Calculated properties

With an independent-particle absorption spectrum (r2SCAN+rVV10, shifted to HSE06's gap), we obtain for Ga₂Se₅ in I4/m (gap: HSE06, wavelength: 589, thickness: 500) a calculated energy of the absorption threshold above the fundamental gap of 0.07 eV, a n at 589 nm of 3.76 and an optical birefringence at 589 nm of 1.219.
With an independent-particle absorption spectrum (r2SCAN, shifted to HSE06's gap), we obtain for GeSi₇ in P4̄3m (gap: HSE06, wavelength: 589, thickness: 500) a calculated energy of the absorption threshold above the fundamental gap of 1.92 eV, a n at 589 nm of 3.79 and an optical birefringence at 589 nm of 0.000.
With an independent-particle absorption spectrum (r2SCAN+rVV10, shifted to HSE06's gap), we obtain for Al2SiTe in P-3m1 a calculated energy of the absorption threshold above the fundamental gap of 1.19 eV, an optical birefringence at 589 nm of 0.475 and a n at 589 nm of 3.68.
Calculations on Al₂MoO₆ in P4₂/mnm with an independent-particle absorption spectrum (r2SCAN, shifted to G0W0's gap) yield a calculated energy of the absorption threshold above the fundamental gap of 0.89 eV, an optical birefringence at 589 nm of 0.145 and a n at 589 nm of 2.39.
Calculations on Ba₂HfTiO₆ in P4/mmm (gap: HSE06, wavelength: 193, thickness: 500) with an independent-particle absorption spectrum (r2SCAN, shifted to HSE06's gap) yield a calculated energy of the absorption threshold above the fundamental gap of 0.16 eV, a n at 193 nm of 2.03 and an optical birefringence at 193 nm of 0.353.
Calculations on Cd₂Sn₂AsP₃ in C2 with an independent-particle absorption spectrum (r2SCAN, shifted to HSE06's gap) yield a calculated energy of the absorption threshold above the fundamental gap of 0.13 eV, an optical birefringence at 589 nm of 0.072 and a n at 589 nm of 3.86.
Calculations on orthorhombic dicalcium silicide in Pnma with an independent-particle absorption spectrum (r2SCAN, shifted to HSE06's gap) yield a calculated energy of the absorption threshold above the fundamental gap of 0.56 eV, an optical birefringence at 589 nm of 0.795 and a n at 589 nm of 4.56. In the lab, Ca2Si (Pnma) shows a refractive index of 3.53 (film, transmission and reflection spectra).
With an independent-particle absorption spectrum (r2SCAN, shifted to G0W0's gap), we obtain for CdAlSbS in Pca21 (gap: G0W0, wavelength: 589, thickness: 30) a calculated energy of the absorption threshold above the fundamental gap of 0.08 eV, a n at 589 nm of 3.06 and an optical birefringence at 589 nm of 0.303.
Calculations on CuAlGeSe4 in I-4 with an independent-particle absorption spectrum (r2SCAN+rVV10, shifted to HSE06's gap) yield a calculated energy of the absorption threshold above the fundamental gap of 0.14 eV, an optical birefringence at 589 nm of 0.187 and a n at 589 nm of 3.28.
With an independent-particle absorption spectrum (r2SCAN, shifted to HSE06's gap), we obtain for Ag₂Al₂TeSe₃ in C2 a calculated energy of the absorption threshold above the fundamental gap of 0.18 eV, an optical birefringence at 589 nm of 0.067 and a n at 589 nm of 2.72.
With an independent-particle absorption spectrum (r2SCAN+rVV10, shifted to HSE06's gap), we obtain for orthorhombic Sr2Si in Pnma a calculated energy of the absorption threshold above the fundamental gap of 0.03 eV, an optical birefringence at 589 nm of 0.812 and a n at 589 nm of 4.14.
With an independent-particle absorption spectrum (r2SCAN, shifted to HSE06's gap), we obtain for perovskite gadolinium scandium oxide a calculated energy of the absorption threshold above the fundamental gap of 0.10 eV, an optical birefringence at 589 nm of 0.049 and a n at 589 nm of 2.05. Measurements on GdScO3 (Pnma) find a refractive index of 2.17 (film, ellipsometry at 400 nm).
With an independent-particle absorption spectrum (r2SCAN+rVV10, shifted to HSE06's gap), we obtain for Ba₄Ag₄Si₂Te₉ in Pbam a calculated energy of the absorption threshold above the fundamental gap of 0.66 eV, an optical birefringence at 589 nm of 0.149 and a n at 589 nm of 3.54.
Calculations on Ga₃AlO₆ in P1̄ with an independent-particle absorption spectrum (r2SCAN, shifted to HSE06's gap) yield a calculated energy of the absorption threshold above the fundamental gap of 0.10 eV, an optical birefringence at 589 nm of 0.016 and a n at 589 nm of 1.84.
With an independent-particle absorption spectrum (r2SCAN, shifted to HSE06's gap), we obtain for Hg₂GeSiP₄ in I4̄ (gap: HSE06, wavelength: 589, thickness: 500) a calculated energy of the absorption threshold above the fundamental gap of 0.24 eV, a n at 589 nm of 4.24 and an optical birefringence at 589 nm of 0.085.
With an independent-particle absorption spectrum (r2SCAN, shifted to HSE06's gap), we obtain for rubidium tetraperoxoniobate in I4̄2m (gap: HSE06, wavelength: 589, thickness: 500) a calculated energy of the absorption threshold above the fundamental gap of 0.23 eV, a n at 589 nm of 1.71 and an optical birefringence at 589 nm of 0.070.
Calculations on baddeleyite (zirconium oxide) (gap: HSE06, wavelength: 589, thickness: 500) with an independent-particle absorption spectrum (r2SCAN, shifted to HSE06's gap) yield a calculated energy of the absorption threshold above the fundamental gap of 0.06 eV, a n at 589 nm of 2.15 and an optical birefringence at 589 nm of 0.085. Measurements on it find a refractive index of 2.19 (baddeleyite, at 589 nm, single value) and a size of the birefringence of 0.07 (baddeleyite, greatest minus least index).
Calculations on BiCuP₂Te₆ in R3̄ (gap: HSE06, wavelength: 589, thickness: 500) with an independent-particle absorption spectrum (r2SCAN+rVV10, shifted to HSE06's gap) yield a calculated energy of the absorption threshold above the fundamental gap of 0.28 eV, a n at 589 nm of 5.10 and an optical birefringence at 589 nm of 1.267.
Calculations on Y₂Te₄O₁₁ in C2/c (gap: HSE06, wavelength: 589, thickness: 500) with an independent-particle absorption spectrum (r2SCAN, shifted to HSE06's gap) yield a calculated energy of the absorption threshold above the fundamental gap of 0.12 eV, a n at 589 nm of 2.11 and an optical birefringence at 589 nm of 0.256.
Calculations on Ga₈SbAs₇ in F4̄3m with an independent-particle absorption spectrum (r2SCAN, shifted to G0W0's gap) yield a calculated energy of the absorption threshold above the fundamental gap of 0.06 eV, an optical birefringence at 589 nm of 0.000 and a n at 589 nm of 3.83.
With an independent-particle absorption spectrum (r2SCAN, shifted to HSE06's gap), we obtain for manganese metagermanate ilmenite a calculated energy of the absorption threshold above the fundamental gap of 0.56 eV, an optical birefringence at 589 nm of 0.022 and a n at 589 nm of 1.98. Experimentally, MnGeO3 (orthopyroxene (enstatite type), Pbca) has a refractive index of 1.833 (single crystal, at 589 nm, middle principal value).
With an independent-particle absorption spectrum (r2SCAN, shifted to HSE06's gap), we obtain for InO(OH) in Pmn21 a calculated energy of the absorption threshold above the fundamental gap of 0.13 eV, an optical birefringence at 589 nm of 0.010 and a n at 589 nm of 1.91.
With r2SCAN+U, we obtain for Ba3Mn2O8 in R-3m (gap: own, wavelength: 589, thickness: 500) a calculated energy of the absorption threshold above the fundamental gap of 0.04 eV, a calculated E_P at the smallest direct gap of 0.08 eV, a n at 589 nm of 2.39 and an optical birefringence at 589 nm of 0.005.
Calculations on SrZn7O8 in P3m1 (gap: HSE06, wavelength: 532, thickness: 500) with an independent-particle absorption spectrum (r2SCAN, shifted to HSE06's gap) yield a calculated energy of the absorption threshold above the fundamental gap of 0.01 eV, a n at 532 nm of 2.07 and an optical birefringence at 532 nm of 0.022.